Simulation summary

With Boltzmann equation in r2SCAN, we obtain for LiBeTaO4 (space group Pnma, #62) (temperature: 300) a directionally averaged lattice thermal conductivity κL at 300 K from the r2SCAN phonon BTE of 6.49 W/mK, a lattice thermal conductivity along the least conductive direction at 300 K (r2SCAN) of 4.00 W/mK, a κL,max/κL,min at 300 K (r2SCAN, BTE) of 2.18, an average phonon linewidth-to-frequency ratio at 300 K from the Boltzmann transport equation with r2SCAN of 2.54 % and an off-diagonal fraction κOD/κL at 300 K (BTE, r2SCAN) of 7.99 %. Calculations on GeSeS (space group Pmmn, #59) with HSE06 with spin-orbit coupling where it matters yield an average electron effective mass of 0.21 m0. Calculations on CaGe2S2 (space group P-3m1, #164) with r2SCAN+rVV10 yield an average volume per atom of 24.0 Å^3/atom. Calculations on CsMgP (space group P4/nmm) (temperature: 300) with Boltzmann equation in PET-MAD, on a structure that the potential relaxed and DFT didn't yield an off-diagonal share of the lattice thermal conductivity at 300 K in an MLIP-based BTE calculation of 1.97 %, a four-phonon scattering fraction for heat-carrying phonons at 300 K (BTE, MLIP) of 13.3 %, a phonon mean free path at 50% cumulative lattice thermal conductivity at 300 K (BTE, machine-learning potential) of 17.7 nm, a κph(300 K) along a from Boltzmann transport with a machine-learned force field of 4.63 W/mK, a κph,b (300 K, MLIP + BTE) of 4.63 W/mK and a c-axis phonon thermal conductivity κph at T = 300 K (Boltzmann transport equation, MLFF) of 1.20 W/mK. Measurements on YF3 (Pnma) find a formation enthalpy of -1718 kJ/mol (at 298 K). Calculations on orthorhombic yttrium fluoride with HSE06+D3 yield an E_f of -4.38 eV per atom. With phonons alone in r2SCAN, at 300 K, we obtain for Sc3Ti4Ge2N10 (space group P-3m1, #164) a conduction-electron mean free path at 300 K calculated with r2SCAN plus any correction for spin-orbit interaction of 2.2 nm and a phonon contribution to the electrical resistivity at 300 K of 107.25 μΩ-cm. With DD-r2SCANH, we obtain for MgAl2SiN4 (space group Pmn2_1, #31) a DD-r²SCANH Eg(min. direct) − Eg(fundamental) of 0.14 eV. Calculations on LiMgSn (space group F-43m) with r2SCAN+rVV10 yield an average volume per atom of 24.6 Å^3/atom. Calculations on CdSb2 (space group I4_122, #98) with r2SCAN+rVV10 yield an E_f of -0.04 eV per atom. With r2SCANh, we obtain for Zn2P2S (space group I-4m2, #119) a static εr of 9.0. With r²SCAN, we obtain for Hf3NbN4 (space group Cmmm, #65) a crystallographic density Dx of 12.45 g/cm³, a cohesive energy of 7.29 eV per atom and a D(EF) of 0.352 per eV per atom. With HSE06, we obtain for K2TaSbO6 (space group P4/mmm, #123) a calculated band gap Eg of 2.43 eV.